We ran r2SCAN+D3(BJ) on SrIn2O4 (strontium indium oxide) [I4/mmm, no. 139] and found that its volume is 13.7 Å³/atom. Measurements on SrIn2O4 (Pnma) find a volume of 13.10 Å³/atom (diffraction).